With r2SCAN, we obtain for CuGa3P2Se2 (P-4m2) a net moment of 0.00 μB per atom.
Calculations on GdRu2Si2 (I4/mmm) with r2SCAN yield an energy of formation of -0.94 eV per atom.
With r2SCAN, we obtain for Mg2NI (P21/c) a net moment of 0.00 μB per atom.
With r2SCAN, we obtain for K5Au4O8F (P4/m) a volume of 15.9 Å³ per atom.
With r2SCAN, we obtain for Ho5Tl3 (P63/mcm) (remark: 4f moments left out) a net moment of 0.00 μB per atom.
With r2SCAN, we obtain for RaSrTh2O6 (P21/m) a calculated least direct gap of 4.29 eV.
As measured, LaI3 (Cmcm) has a band gap of 3.3 eV. Calculations on LaI3 (Cmcm) with HSE06 yield a calculated band gap of 2.85 eV.
Calculations on ZrRuTe (F-43m) (start: HSE06) with G0W0 from HSE06 yield an excess of the least direct gap over the band gap by G0W0 from HSE06 of 0.13 eV.